DFT results

compound  space group  system  method  remark  result  observed
Y2Ir3AuSi4  C222, orthorhombic  neutral Va_Au center, simulation box of 40 atoms  DFT-PBEsol  -  mean outward shift of the defect site's first shell of neighbours -0.211 Å; largest shift of a host atom 0.219 Å  -
In6AlGaPtO8  F-43m, cubic  -  HISS+SOC  doubtful  hole mass (harmonic mean over directions) 1.617 m_e  -
WMo7  R-3m  neutral Mo vacancy (site 2 of 3), 32-atom cell  DFT-r2SCAN  -  mean outward shift of the defect site's first shell of neighbours -0.011 Å; largest shift of a host atom 0.032 Å  -
Sr2RuH6  Fm-3m, cubic  -  TPSS  doubtful: it includes the strain energy of another functional's geometry  formation energy -0.59 eV/atom  -
L12 Pd3Sn  Pm-3m, cubic  Ga_Sn center, substituted fraction x = 1/8  DFT-r2SCAN  -  lattice constant a 3.988 Å; mean distance from the doped site to its 12 nearest neighbours 2.787 Å; change in volume per atom -1.079 %  -
PtBiSb(001)  P213, cubic  d_slab = 6.6 Å  DFT-HSE06  doubtful: it includes the strain energy of another functional's geometry  surface energy 0.66 J/m2  -
wolframite-type MgMoO4  -  -  mTASK  -  calculated widest gap near the Fermi level 3.429 eV; calculated gap between filled and empty levels 3.429 eV  MgMoO4 (C2/m): band gap = 4.97 eV (single crystal, optical absorption edge)
Au5AgGa2  I4/mcm, tetragonal  -  DFT-HSE06  -  density of states within about 0.4 eV of the Fermi level 0.198 states/eV per atom  -
rhombohedral Al4C3  R-3m, rhombohedral  Cr_Al center (4-fold site), substituted fraction x = 1/36  DFT-r2SCAN  doubtful  calculated widest gap near the Fermi level 0.643 eV  undoped Al4C3 (R-3m): band gap = 3.0 eV (approximate value)
Mg7In2Ga2(100)  C2/m, monoclinic  d_slab = 10.3 Å  PET-OMat-S (machine-learned potential)  -  surface energy 0.61 J/m2  -
BaH5O3Br  P4/nmm, tetragonal  N_O center (1-fold site), substituted fraction x = 1/12  r2SCAN+D3(BJ)  doubtful: the result may have an error that comes from the set-up or the analysis  largest spin moment on one atom 0.297 μB  -
K2TiBr4I2  C2/m  -  TPSS  doubtful  mean electron effective mass 2.20 m_e  -